## Ag2CuAl (Pmmm)
PBEsol results
remark: without LO-TO splitting
highest zone-center phonon frequency: 244 cm-1

## BaSrAs2 (P-6m2)
LDA results
formation energy: -1.08 eV/atom

## Ti6Al3C2N (Cm), biaxially strained by -2.4% in the (010) plane
r2SCAN results
volume: 13.1 Å³/atom

## ordered Ga0.6Al0.4Sb (Imm2)
PBEsol results
lowest optical phonon at the zone centre (negative if imaginary): 47.26 cm⁻¹
mean lattice thermal conductivity at 300 K: 28.62 W/(m K)
mean lattice thermal conductivity at 300 K with a single isotope of each element: 29.16 W/(m K)

## NaLi2F3 (Immm)
DD-r2SCANH+SOC results
calculated smallest direct gap: 13.54 eV

## YAlF6 (Fm-3m), biaxially strained by +1.5% in the (001) plane
BLYP results
remark: without LO-TO splitting
highest zone-center phonon frequency: 601 cm-1

## KSbS2 (P-3m1)
PBEsol results
volume: 25.6 Å³/atom

## Zr6Ti4CuAg (I4/mmm)
PBEsol results
volume: 19.0 Å³/atom

## Mg2ZnC3N6 (C2/m)
HSE06 results
calculated band gap: 4.25 eV

## AuSe2 (P63/mmc)
PBEsol results
resistivity times mean free path, ρλ (along c): 8.420 10⁻¹⁶ Ω m²

## TiTa3Si2 (Fmm2)
PBEsol results
formation energy: -0.65 eV/atom

## Zr2S (P-3m1)
PBEsol results
elastic constant C13: 96.24 GPa
elastic constant C33: 224.2 GPa
elastic constant C44: 60.83 GPa
Poisson's ratio (Hill average): 0.339
longitudinal speed of sound in a polycrystal: 5.592 km/s
transverse speed of sound in a polycrystal: 2.759 km/s

## A15 Cr3Pt, external pressure of 6 GPa
HSE06 results
density of states within about 0.2 eV of the Fermi level: 0.962 states/eV per atom

## Ca2BiSb2 (Immm), biaxially strained by +1.2% in the (100) plane
r2SCAN results
lattice constant a: 4.320 Å
lattice constant b: 7.855 Å
lattice constant c: 9.102 Å
density: 5.727 g/cm³
mean distance to the nearest neighbour: 3.226 Å
shortest distance from Sb to its first shell of neighbours: 3.129 Å

## Ag2ZnHfTe4 (I-4)
PBEsol results
mean electron effective mass: 0.45 m_e

## ScNaSe2 (R3m)
PBEsol results
volume: 24.9 Å³/atom

## Pd (Cmcm)
EAM (force field) results
volume: 14.8 Å³/atom
measured: Pd (Fm-3m): volume 14.71 Å³/atom (diffraction)

## ordered Ta3.5Nb0.5Pt (Amm2)
MACE-MPA-0 (machine-learned potential) results
formation energy: -0.25 eV/atom

## Mg3ScGaO6 (R3m)
r2SCAN results
remark: without LO-TO splitting
highest zone-center phonon frequency: 707 cm-1

## Ga4B2PSb5 (P3m1)
HSE06 results
calculated smallest direct gap: 0.303 eV
hole mass (harmonic mean over directions): 0.135 m_e

## ordered Rb0.5Na0.5MgAs (P4mm)
PBEsol results
elastic Debye temperature: 234.1 K

## Fe2CoPtNi2 (P4mm)
mTASK results
density of states within about 0.2 eV of the Fermi level: 0.711 states/eV per atom
spin polarisation near the Fermi level: -63.41 %
largest spin moment on one atom: 3.196 μB

## NiCN2 (R-3m), biaxially strained by -4.5% in the (0001) plane
MACE-MPA-0 (machine-learned potential) results
highest zone-centre vibration of the computed cell: 1958 cm⁻¹
energy relative to the unstrained cell: 27.26 meV/atom
mean in-plane stress, positive in tension: -10.53 GPa

## LaGaO3 (P63/mmc)
HSE06 results
volume: 14.1 Å³/atom
measured: LaGaO3 (Pnma): volume 11.74 Å³/atom (diffraction)